First-principles data

1. hexagonal Cu8 La1 Mg2 Ni1 (No. 194): GGA-PBE E_f -0.18 eV/atom
2. trigonal Ge3 Pb1 (No. 156): DFT-LDA cell volume per atom 25.4 Å³/atom
3. orthorhombic Pb2 S4 Sn1 (No. 40): MACE-MPA-0 (machine-learned potential) E_f -0.45 eV/atom
4. trigonal Mg1 O4 Zn3 (No. 156), +3% equibiaxial strain in (0001): PBE+D4 electron effective mass 0.19 m0
5. orthorhombic Hf3 O8 W1 (No. 21): r2SCAN meta-GGA theoretical density 8.663 g/cm³, avg. NN distance rNN 2.037 angstrom, a-axis length 5.643 angstrom, lattice constant b 10.21 angstrom, c-axis lattice parameter 5.636 angstrom, average distance from the W site to its 6 nearest neighbors 2.031 angstrom
6. tetragonal K1 La1 O6 Sn2 (No. 123): GGA-PBEsol a-axis length 4.048 angstrom, c-axis lattice parameter 8.176 angstrom, theoretical density 6.340 g/cm³, avg. NN distance rNN 2.185 angstrom
7. M-yttrium tantalate (No. 15): MACE-MPA-0+D3(BJ) (machine-learned potential) total-energy difference E − E_P-4m2 -208.7 meV per atom
8. monoclinic Ge1 N8 Sn5 (No. 6): GGA-PBE Debye temperature from elastic wave velocities 327.9 K
9. Sb2O3 (Pccn): GGA-PBEsol a-axis length 4.930 angstrom, lattice constant b 12.35 angstrom, c-axis lattice parameter 5.408 angstrom, theoretical density 5.883 g/cm³, avg. NN distance rNN 2.021 angstrom, distance from antimony to the closest atom in its first coordination shell 2.011 angstrom [measured: a = 4.891, b = 12.43, c = 5.406 Å (beta, orthorhombic valentinite, 20 K, powder neutron diffraction, on the paper's own axes), density 5.828 g/cm³ (valentinite, X-ray density from cell)]
10. TiSiC2 (P3m1): PET-OMAD-S (machine-learned potential) cell volume per atom 11.6 Å³/atom
11. tetragonal Ge1 S2 Sb2 Te2 (No. 119): GGA-PBEsol a-axis length 5.806 angstrom, c-axis lattice parameter 10.68 angstrom, theoretical density 5.862 g/cm³, avg. NN distance rNN 2.767 angstrom
12. GeSb2SeTe3, sheet: GGA-PBEsol a-axis length 4.126 angstrom, avg. NN distance rNN 2.898 angstrom, height difference Δz between the highest and lowest atoms 10.84 angstrom, distance from selenium to the closest atom in its first coordination shell 2.645 angstrom, maximum first-shell bond length around selenium 2.645 angstrom
13. monoclinic S8 Sn3 Zr1 (No. 12), uniaxially strained by +1% along [010], zero transverse strain: PBE+D3(BJ) theoretical min. direct gap 0.599 eV
14. tetragonal Ge1 Si1 (No. 119): r2SCAN meta-GGA cell volume per atom 16.9 Å³/atom
15. trigonal Al3 As2 Ga3 P1 Sb3 (No. 159): PBEsol0 theoretical energy gap 1.50 eV
16. Sn3V2O8, sheet, +2.4% biaxial strain in its plane: revPBE electron effective mass 1.31 m0